Calculated properties

LaScO3 (space group R-3c, #167) | r²SCAN shifted to the HSE06 gap | ordinary refractive index at 589 nm 2.13 | nc(589 nm) 2.04; vs experiment: LaScO3 (Pnma): refractive index 2.15 (film, ellipsometry at 400 nm)